When β-lead dioxide is calculated with PBEsol, the average volume per atom is 14.1 Å³/atom. Measurements on PbO2 (P42/mnm) find a volume of 13.88 Å³/atom (diffraction).

We ran rev-vdW-DF2 on PtSn$_{2}$TaTe$_{8}$ (P3m1) and found that its a-axis lattice constant is 4.013 Å, its unit-cell parameter c is 24.81 Å, its ρ$_{calc}$ is 7.840 g/cm3 and its mean nearest-neighbor separation is 2.881 Å.